- barium zinc oxide (P3121): G₀W₀@r²SCAN (with r²SCAN's spin-orbit coupling added) calculated Eg^dir (G0W0+SOC) 4.40 eV, calculated energy of the minimum direct gap above Eg in G₀W₀ with SO coupling 0.02 eV
- orthorhombic magnesium silicon nitride: DFT-r2SCAN κph,a (300 K, r2SCAN BTE) 53.65 W/(m K), lattice thermal conductivity along the b axis at 300 K (BTE, r2SCAN) 60.83 W/(m K), c-axis lattice thermal conductivity at 300 K from the Boltzmann transport equation with r2SCAN 60.41 W/(m K), r2SCAN BTE mean free path Λ50 at 50% thermal conductivity accumulation at 300 K 215.6 nm, direction-averaged phonon thermal conductivity of the isotopically pure crystal at 300 K from the Boltzmann transport equation with r2SCAN 61.00 W/(m K), four-phonon scattering rate of heat-carrying phonons normalized to their total rate at 300 K (Boltzmann equation, r2SCAN functional) 2.1 %; vs lab value: thermal conductivity = 23 W/(m K) (polycrystal, 300 K)
- Sc5Co2In4 (Pbam): r²SCAN, for the best-conducting or the mean polarisation (remark: above a zero of ε1 at 1.04 eV that is too damped to count) lowest plasmon energy ħω_p (highest-conductivity or averaged polarization) 13.22 eV
- InHf2N (P63/mmc): Boltzmann equation in r²SCAN (remark: without scattering by electrons; metallic, and in good metals electrons carry most of the heat; the lattice part leaves out scattering by electrons, so may be too high) r²SCAN Wiedemann-Franz electronic thermal conductivity κel at 300 K 31.00 W/(m K), lattice thermal conductivity anisotropy ratio κ_max/κ_min at 300 K (BTE, r2SCAN) 1.90, lattice thermal conductivity along the least conductive direction at 300 K (BTE, r2SCAN) 11.40 W/(m K), lattice thermal conductivity (κxx + κyy + κzz)/3 at 300 K in r2SCAN 18.3 W/(m K)
- Sb4Te3S3 (R3m): r²SCAN+D4 modulus of rigidity (G) 17 GPa, modulus of elasticity 43 GPa
- V3ZrO9 (C2/c): DFT-r2SCAN volume per atom 17.0 Å³/atom
- Nb5Ti2 (C2/m), spin-orbit: if heavy: DFT-r2SCAN minimum over directions of the phonon-limited resistivity ρ at 300 K (r2SCAN, with SOC correction if any) 55.43 uOhm cm, ρ_max/ρ_min over directions (r2SCAN, SOC-corrected where applicable) 1.27, phonon contribution to the electrical resistivity at 77 K (Ziman formula) 10.87 uOhm cm, phonon-limited TCR at 300 K (r2SCAN, including any SOC correction) 0.356 % per K, Drude relaxation time at 300 K (r2SCAN, with any spin-orbit correction) 2.7 fs, ωp (r2SCAN + SOC correction, if any) 5.30 eV
- AlZnTi2 (P4/mmm), (102) surface: DFT-r2SCAN work function 4.36 eV
- TaVO5 (Pnma): G₀W₀@r²SCAN, with spin-orbit coupling where it matters, averaged at 300 K, over all directions G0W0 avg. electron mass m* 0.81 m_e
- gadolinium scandium oxide (Pnma), temperature: 300: DFT-HSE06 (remark: without scattering by spins) lattice thermal conductivity (LTC) along the highest-LTC direction, HSE06-BTE, 300 K 4.09 W/(m K), isotropic average of κl at 300 K in the absence of isotopic disorder (HSE06 Boltzmann transport calculation) 3.73 W/(m K), lattice thermal conductivity along the a axis at 300 K from the Boltzmann transport equation with HSE06 3.60 W/(m K), κ_lat along the b axis at 300 K from the phonon Boltzmann equation in HSE06 3.43 W/(m K), HSE06 κph(300 K) along the crystallographic c axis from the Peierls–Boltzmann equation 4.09 W/(m K); vs lab value: thermal conductivity = 3.5 W/(m K) (350 K, 3-omega)
- Zn2Ni6C (Fm-3m): DFT-r2SCAN formation energy per atom -0.17 eV per atom
- silver gallium ditelluride (I-42d): DFT-r2SCAN max. principal κL (300 K, BTE, r2SCAN) 1.74 W/(m K)
- hcp zinc metal (P63/mmc): r²SCAN+rVV10 ρ 7.71 g/cc, signed distance to the hull of all other phases (positive above) 0 meV per atom, E_coh per atom 1.68 eV per atom, Fermi-level density of states 0.18 per eV per atom; vs lab value: density = 7.13 g/cm³ (at STP), cohesive energy = 1.34 eV per atom (hcp)
- In5Se5Br (Pmn21): DFT-r2SCAN modulus of rigidity (G) 16 GPa, modulus of elasticity 42 GPa
- Zr5N2 (C2/c): phonons alone in r²SCAN, at 300 K mean free path of conduction electrons at 300 K with the r2SCAN meta-GGA 3.0 nm
- Ga2GeO5 (P-1), temperature: 300: DFT-r2SCAN max. principal κL (300 K, BTE, r2SCAN) 11.46 W/(m K), direction-averaged phonon thermal conductivity of the isotopically pure crystal at 300 K from the Boltzmann transport equation with r2SCAN 9.70 W/(m K), four-phonon scattering rate of heat-carrying phonons normalized to their total rate at 300 K (Boltzmann equation, r2SCAN functional) 3.6 %, r2SCAN BTE mean free path Λ50 at 50% thermal conductivity accumulation at 300 K 94.3 nm, κph,a (300 K, r2SCAN BTE) 8.34 W/(m K), lattice thermal conductivity along the b axis at 300 K (BTE, r2SCAN) 10.45 W/(m K)
- AgLaO2 (R-3m): r²SCANh low-frequency dielectric constant 11.1
- ZnSc2N (P63/mmc), (10-10) surface: DFT-r2SCAN specific surface energy 1.04 J/m²
- IrNd6O12 (R-3), gap: own, wavelength: 365, period: 100, width: 30, height: 150: Meep, on r²SCAN extinction ratio of the wire-grid polariser at a wavelength of 365 nm 1.0 dB, 365 nm transmittance as a wire-grid polarizer 92 %
- AgCuCdSnS4 (I-4): DFT-r2SCAN bulk elastic modulus 65 GPa
- LuYO2(O2) (Cm), start: r²SCAN: GW (G₀W₀@r²SCAN) calculated VBM–CBM gap 6.36 eV
- W3BaO10 (P21/c): r²SCANh (remark: without LO-TO splitting) maximum zone-center phonon frequency (no LO-TO splitting) 1032 cm⁻¹
- Pt2Gd7Te2 (Imm2): Boltzmann equation in r²SCAN coherence fraction κC/(κP + κC) at 300 K from r2SCAN BTE calculations 18.10 %, r2SCAN Boltzmann-equation mean phonon linewidth relative to frequency at 300 K 2.99 %
- CdSiP2 (I-42d): r²SCAN+rVV10 ρ 3.99 g/cc, signed distance to the hull of all other phases (positive above) -121 meV per atom, E_coh per atom 3.59 eV per atom; vs lab value: density = 4 g/cm³ (chalcopyrite)
- AgPdMg2 (P4/mmm): DFT-r2SCAN signed spin polarisation of the current (majority +, minority −) 0.00 %, minimum plasma frequency over all directions 8.00 eV, intraband plasma frequency maximised over crystal directions 8.03 eV, bulk resistivity times mean free path, ρ0λ 8.9 10⁻¹⁶ Ω m², resistivity–mean free path product along the most favorable axis 8.7 10⁻¹⁶ Ω m², (ρλ)_max (worst axis) 9.3 10⁻¹⁶ Ω m²
- octalithium silicate (P63cm): a photodiode's simulation (drift-diffusion, with HSE06's gap and AMSET on r²SCAN's bands) (remark: for evenly absorbed light, since the calculation absorbs none) photodetector bandwidth 0.33 GHz, J_sat 57.9 A/cm²
- Cs8NaAu6 (R-3), (0001) surface: DFT-r2SCAN specific surface energy 0.10 J/m²
- Hf4CdZn (Cmmm): DFT-r2SCAN volume per atom 20.6 Å³/atom
- Na4Cu3FeO8 (R-3m): DFT-r2SCAN bulk elastic modulus 127 GPa
- strontium disilicide (P6/mmm): r²SCAN, with independent particles film k at 365 nm 1.93, n (film, λ = 365 nm) 2.49
- BiYSe3 (R3m): r²SCAN+rVV10 r2SCAN BTE mean free path Λ50 at 50% thermal conductivity accumulation at 300 K 39.6 nm, four-phonon scattering rate of heat-carrying phonons normalized to their total rate at 300 K (Boltzmann equation, r2SCAN functional) 6.6 %
- Pr3SnTe2 (C2/c), (10-1) surface: r²SCAN+rVV10 specific surface energy 0.66 J/m²